DFT results

HfMnLi₂O₄ (I4̄m2, #119) by r2SCAN+U -> computed minimum direct energy gap 2.46 eV
TaAlRbO₃F₃ (I2₁2₁2₁, #24) by HSE06 -> computed minimum direct energy gap 6.10 eV
Na₂SO₃ (P3̄, #147) by HSE06 -> computed minimum direct energy gap 6.72 eV
In₂AuCsS₄ (P3̄m1, #164) by HSE06 -> computed minimum direct energy gap 2.51 eV, computed E_gap with SO coupling 2.36 eV
orthorhombic GeS (Pnma) by HSE06 -> computed minimum direct energy gap 0.77 eV, computed E_gap with SO coupling 0.49 eV [experiment: smallest direct gap = 1.59 eV (single crystal, 295 K, photoreflectance), band gap = 1.56 eV (orthorhombic layered alpha-GeS, 300 K, optical absorption)]
AlMg₂Y₃Si₂O₁₂ garnet (I4₁/acd, #142) by HSE06 -> computed minimum direct energy gap 5.70 eV
PtGe₂O₆ (Pbcn, #60) by HSE06 -> computed minimum direct energy gap 3.69 eV, computed E_gap with SO coupling 3.62 eV
B5O6Cl3 (R-3c) by HSE06 -> computed minimum direct energy gap 6.29 eV, D_calc 1.72 g/cm3, E_compound − E_competing phases 25 meV atom⁻¹
BaLa2Fe2O7 (P42/mnm) by r2SCAN+U -> computed minimum direct energy gap 2.85 eV
TlAsO₄ (Cmcm, #63) by HSE06 -> computed minimum direct energy gap 2.45 eV, computed E_gap with SO coupling 2.05 eV
MoTeS (Pnnm, #58) by HSE06 -> computed minimum direct energy gap 1.39 eV, computed E_gap with SO coupling 1.03 eV
SnNaP (R3m, #160) by HSE06 -> computed minimum direct energy gap 1.90 eV